As measured, NbSe2 (P63/mmc) has a volume of 21.44 Å³/atom (diffraction).
Q: What does DFT-LDA give for niobium diselenide in P6_3/mmc?
A: The volume is 20 Å³ per atom.

Task: estimate the DFT (PBE) result for the W3Ge2Si4(100) surface in Fmm2 (t_film = 4.6 Å).
Answer: work function 4.7 eV